r²SCAN predicts that Lu15ScV16O64 (I-4m2, tetragonal) has a formation energy of -3.2 eV per atom.
optB86b-vdW gives mercuric telluride (HgTe) (P3221, trigonal) a crystal density of 8.78 g/cm³ and an E_hull (compound itself excluded from the hull) of -75 meV/atom. In experiments on HgTe (F-43m), the density is 8.17 g/cm³.
GGA-PBEsol predicts that the (01-18) facet of Hf4AuC2N (R-3m, rhombohedral) has a surface energy σ of 1.7 J/m^2.
r²SCAN predicts that the (100) facet of Zr4CoAg (P4/mcc, tetragonal) (no spin) has a WF of 3.5 eV.
r²SCAN predicts that CuAl2-type Zr2Ni has a cell volume per atom of 18 Å^3/atom. As measured, it has a volume of 18.32 Å³/atom (diffraction).
derived from a search for surface states (r2SCAN) predicts that Ga2Si2O7 (P21/c, monoclinic) has a semi-local surface gap normalised to the bulk value, Eg,surf/Eg,bulk of 84 %.
r2SCAN, against HSE06's band edges predicts that Ir on Ge's site in BeGeAsP (Cc) has a donor ionization energy of 0.80 eV, an acceptor energy level EA measured from the top of the valence band of 1.06 eV and a deepest defect level measured from the nearest band edge of 0.58 eV.
r2SCAN, against HSE06's band edges predicts that a potassium-for-radium substitution in Ra5Si2N6 (P212121, orthorhombic) has a deepest defect level measured from the nearest band edge of 0.53 eV and a dopant acceptor ionization energy EA − EV of 0.53 eV.
r²SCAN gives the (110) surface of Ca2Ta2O7 (Fd-3m) (remark: may be polar) a surface energy σ of 1.7 J/m^2.
r²SCAN predicts that the (201) surface of Hf2Ni2Pd (P4/mbm) has an Ead (intact H2O, r2SCAN) of -1.04 eV.
r²SCAN predicts that SrHf3N4 (R-3m, rhombohedral) has a cell volume per atom of 13 Å^3/atom.
r2SCANh predicts that Ba2HfTiO6 (Fm-3m, cubic) (no spin) has a computed energy band gap of 3.8 eV. In experiments on BaHf0.5Ti0.5O3 (alloy, amorphous), the optical gap is 4.6 eV (film, spectroscopic ellipsometry).
the study of doping limits (r2SCAN, against HSE06's band edges) predicts that chalcopyrite AgAlSe2 (I-42d) has an n-type dopability limit below the conduction-band minimum (CBM) of 0.80 eV, an E_pin(p-type) − E_VBM of -0.15 eV and a larger of the n-type and p-type doping limits of 0.80 eV.
r²SCAN predicts that La4CoSn8 (Pmm2, orthorhombic) has a cell volume per atom of 28 Å^3/atom.
HSE06 gives CaLa7Ta8O8N16 (P1, triclinic) a computed energy band gap of 0.6 eV.
r²SCAN predicts that the (001) facet of Hf3Se2 (I4/mmm, tetragonal) has a WF of 3.9 eV.
r²SCAN gives Zr2CTe (P63/mmc, hexagonal) a crystal density of 7.33 g/cm³, an E_hull (compound itself excluded from the hull) of -29 meV/atom, a cohesive energy of 6.37 eV per atom and a density of states at the Fermi energy of 0.21 per eV per atom.
LDA predicts that YZr2N3 (I4/mmm, tetragonal) has a crystal density of 7.07 g/cm³, an E_hull (compound itself excluded from the hull) of 42 meV/atom and a density of states at the Fermi energy of 0.26 per eV per atom.
r²SCAN predicts that the (110) facet of BaCu3Si2 (Cmcm, orthorhombic) has a surface energy σ of 0.7 J/m^2.
RPBE gives the (11-20) facet of HgIn4As4Se (R3m, rhombohedral) (remark: on (11−20), C nearest to In, O to As and In) a RPBE dissociative adsorption energy of CO2 (adjacent fragments) of 1.75 eV.
r2SCAN, against HSE06's band edges gives Sc on Ti's site in BaSr3Ti4O12 (I4mm) a donor ionization energy of 3.17 eV, an acceptor energy level EA measured from the top of the valence band of 0.20 eV, a deepest defect level measured from the nearest band edge of 0.20 eV, a defect PL peak position of 2.29 eV and a classical barrier for nonradiative carrier capture of 1.54 eV.
r²SCAN predicts that the (20-21) facet of YAuO2 (P63/mmc, hexagonal) (remark: may be polar) has a surface energy σ of 1.0 J/m^2.
r2SCAN+U, with Pr³⁺ and U = 5 eV predicts that Pr3TmO6 (R-3, rhombohedral) (U: 5, valence: 3, element: Pr) (remark: with that U on Pr alone) has a top of the occupied 4f states (r2SCAN+U) of -1.0 eV and a r2SCAN+U energy of the lowest unoccupied 4f state of 4.8 eV.
r²SCAN gives ScCd3 (P63/mmc, hexagonal) a formation energy of -0.2 eV per atom.